Benchmark for Li2AuTl (F-43m)

Volume
- calculated, r²SCAN: 17.84 Å³/atom
- calculated, PBEsol: 17.42 Å³/atom
- calculated, PET-OMAD-S (machine-learned potential): 17.42 Å³/atom
- calculated, PBE: 18.34 Å³/atom
- calculated, PW91: 18.49 Å³/atom
- calculated, SCAN: 17.16 Å³/atom
- expt.: 17.56 Å³/atom (diffraction)

Lattice constant a
- calculated, PBEsol: 6.533 Å
- expt.: 6.549 Å (diffraction)